Computed values

* Y₃TlP₄ (space group Pm3̄m), v_Y×, 32-atom simulation cell: DFT-PBEsol max. displacement of host atoms 3.109 Å
* RbBa3 (space group P63/mmc): DFT-PBEsol DOS within ~0.4 eV of EF 1.596 states/eV per atom, maximum zone-centre vibrational frequency of the computational cell 72.86 cm-1
* Au₆Cu (space group R3̄m), (112̄0) face, film thickness 7.3 Å: EAM (force field) E_surf 1.51 J m-2
* VSSe (space group P3m1), nanosheet, number of layers: 4: DFT (LDA) DOS within ~0.2 eV of EF 0.796 states/eV per atom
* Na₅NiSO₂ (space group P4/mmm): DFT-PBEsol unit-cell edge length a 4.555 Å, c lattice constant 7.993 Å; vs experiment: a = 4.582, c = 8.141 Å (diffraction)
* RhPtO₄ (space group Cmmm): DFT-PBE DOS within ~0.4 eV of EF 0.596 states/eV per atom
* Ge₄Si₃C (space group R3m), (112̄0) face, film thickness 5.6 Å: DFT-r2SCAN electron work function 4.89 eV
* HfZrAl (space group Ima2), v_Zr×, 24-atom simulation cell: DFT (LDA) DOS within ~0.4 eV of EF 0.949 states/eV per atom
* ordered MoS₀.₇₅Te₁.₂₅ (space group Cm), Teᵢ×, 24-atom supercell, referenced to the pure elements: r²SCAN+rVV10 formation energy E_f 2.71 eV
* Mg3FeB8 (space group Cmmm), neutral Mg vacancy (site 1 of 2), 24-atom cell, from the pure elements: MACE-MPA-0 (machine-learned potential) formation energy E_f 1.65 eV
* ordered AlAs₀.₅Sb₀.₅ (space group P3m1), (112̄0) face, film thickness 8.4 Å: HSE06@PBE E_vac − E_VBM 5.44 eV
* BiSbSe₂Te, P_Se (next to 1 Bi and 2 Sb) in a sheet, site fraction 1/8: DFT-PBEsol electron work function 5.51 eV
* Sn₂HfGeN₄ (space group Cm), Sb_Ge, site fraction 1/4: BLYP (remark: doubtful: it includes the strain energy of another functional's geometry) substitution energy 2.43 eV
* CaAlAs (space group P3m1), (112̄0) face, film thickness 7.9 Å: PET-MAD-S 1.6 (machine-learned potential) E_surf 0.75 J m-2
* ordered Ta₀.₇₅Nb₀.₂₅ (space group Fm3̄m): DFT-PBE atomic volume 18.2 Å3/atom
* EuO (space group Fm3̄m): PBE+U computed electronic band gap 0.00 eV; vs experiment: band gap 1.1 eV (rocksalt)